Calculated properties

ordered Ta0.5Nb0.5Mo3 (space group P4/mmm), +1% (100) biaxial strain | PET-MAD-S 1.6 (machine-learned potential) (remark: without LO-TO splitting) | top zone-centre optical mode: 228 cm⁻¹
CaMg2Cu3 (space group P4/mmm) | r²SCAN | density of states within about 0.2 eV of the Fermi energy: 0.386 states/eV per atom
Ba2AgPO6 (space group I4/m) | HSE | volume: 12.9 Å3/atom
GaAl2As2P (space group I-4m2) | GGA-PBEsol (remark: doubtful) | CBM effective mass: 0.34 mₑ
AuSeCl (space group P-1) | r²SCAN+rVV10 (remark: doubtful) | harmonic mean of the directional hole effective masses: 1.563 mₑ
La2MnSn (space group R3m) | r²SCAN (remark: not the ground state) | wavenumber of the lowest-lying optical phonon at the Brillouin zone centre (negative if imaginary): 78.44 cm⁻¹
RuAuF6 (space group R-3) | SOGGA (remark: not the ground state) | theoretical VBM–CBM gap: 0.15 eV
LaTeCl (space group Pnma) | r²SCAN (remark: without LO-TO splitting) | top zone-centre optical mode: 198 cm⁻¹
Sc2InYN4 (space group P4mm) | MN12-SX | theoretical VBM–CBM gap: 1.54 eV
Ti3Mo2Ge3C8 (space group P3m1) | HSE | theoretical VBM–CBM gap: 0.00 eV
Li3LaBi2 (space group P-3m1) | LC-ωPBE | theoretical VBM–CBM gap: 3.90 eV
ScGaBi2S6 (space group Pm) | r²SCAN+rVV10+SOC | harmonic mean of the directional hole effective masses: 0.602 mₑ | E_mix (ref. ScBiS3 and GaBiS3, both P21/m): 24.63 meV atom⁻¹
RbRhTe2 (space group R3m) | rev-vdW-DF2 | CBM effective mass: 0.22 mₑ
In2GaAlAs4 (space group Pmm2) | r²SCAN | theoretical lowest direct bandgap: 0.692 eV
GaBP2 (space group P3m1) | r²SCAN | volume: 15.8 Å3/atom
In4NP2As (space group Pmm2) | GFN1-xTB (tight binding) | K_0: 64 GPa
ZrNiSi (space group P-62m) | WC | theoretical VBM–CBM gap: 0.00 eV
BeCdSeTe (space group Pmm2), +1% biaxial strain in the (100) plane | r²SCAN | volume: 25.8 Å3/atom
TiIrRhCu (space group F-43m) | r²SCAN | E_f: -0.55 eV per atom
Ca4SSe3 (space group Cmmm) | B3PW91 | theoretical lowest direct bandgap: 3.462 eV
zinc-blende MgTe, +2.4% axial strain in the [001] direction | GGA-PBEsol (remark: without LO-TO splitting) | top zone-centre optical mode: 241 cm⁻¹; vs experiment: unstrained MgTe (phase not stated): zone-centre TO phonon = 235 cm⁻¹ (300 K, Raman spectroscopy)
CoSc3N (space group Pm-3m) | PBEsol+DMFT | largest paramagnetic-state d-shell local moment at long times: 0.862 Bohr magnetons | maximum instantaneous local moment of a d shell: 1.640 Bohr magnetons | quasiparticle mass enhancement: 1.520
ω-Zr | GAM | density of states within about 0.2 eV of the Fermi energy: 0.929 states/eV per atom | average Fermi velocity: 3.025 10⁵ m/s
Zr3S2Se4 (space group R3), -2% axial strain in the [0001] direction | PET-OMat-S+D3(BJ) (machine-learned potential) (remark: without LO-TO splitting) | top zone-centre optical mode: 308 cm⁻¹
MnFeNiGa (space group F-43m) | LDA | net magnetic moment μ: 1.00 μB per atom; vs experiment: saturation moment per atom = 0.8625 μB (5 K, SQUID magnetometry)
PdNiB2 (space group Pmn21) | HSE | volume: 9.1 Å3/atom
RbNaTeI6 (space group P312) | r²SCAN (remark: doubtful: two programs disagree under PBEsol) | cell parameter along the c axis: 7.893 angstrom
ZrGe2O6 (space group P-31m), strained +6.75% in shear between [11-20] and [0001] | HSE | theoretical VBM–CBM gap: 5.10 eV
brownmillerite Ba2In2O5, +1% (001) biaxial strain | DD-PBE0+SOC | theoretical lowest direct bandgap: 2.744 eV; vs experiment: Ba2In2O5 (Ima2): optical gap = 2.94 eV (at an unstated temperature, by diffuse reflectance spectroscopy, on a polycrystal)
Ag (space group R-3m) | HSE (remark: doubtful) | average Fermi velocity: 15.53 10⁵ m/s
Tl2PtBr5F (space group I4mm) | r²SCAN | CBM effective mass: 0.58 mₑ
Mg4IrCu3 (space group P4/mmm) | MS0 | density of states within about 0.2 eV of the Fermi energy: 0.384 states/eV per atom